Calculated properties

r²SCAN+U predicts that FeCrO₂(OH)₂ (P2₁) has a mean atomic volume of 8.1 A^3/atom.

In the lab, Si (P63/mmc) shows a band gap of 1.2 eV (4-layer polytype, optical transmission). LAK gives hexagonal diamond Si a calculated band gap Eg of 1.03 eV.

r2SCAN predicts that BaZnGe (P6₃/mmc) has a density of 5.52 g/cm^3, a decomposition energy (negative if stable) of -51 meV/atom, an atomization energy per atom of 3.06 eV/atom and a density of states at the Fermi level of 0.17 per eV per atom.

As measured, Cd(OH)2 (P-3m1) has a density of 4.79 g/cm³ (given as specific gravity). r²SCAN+D4 gives Cd(OH)2 (Fdd2) a density of 5.29 g/cm^3 and a decomposition energy (negative if stable) of 28 meV/atom.

r²SCAN+D4 gives ordered MoTe₁.₅S₀.₅ (Cm) (spin-unpolarized) a density of 6.80 g/cm^3 and a density of states at the Fermi level of 0.213 per eV per atom.

r2SCAN predicts that Gd2C3 (I-43d) has a mean atomic volume of 14.5 A^3/atom.

r²SCAN+U gives Ac₂MnPdO₆ (Fm3̄m) a net spin moment of 0.00 μB per atom.

Experimentally, SrFe2O4 (P21/c) has a volume of 14.32 Å³/atom (diffraction). r²SCAN+U gives SrFe₂O₄ (Pmna) a mean atomic volume of 14.2 A^3/atom.